DFT results

GeO2 (Pnma) | r2SCAN | electronic contribution to the dielectric constant from r2SCAN 3.31 [measured: GeO2 (P42/mnm): electronic permittivity 4.1 (in the basal plane)]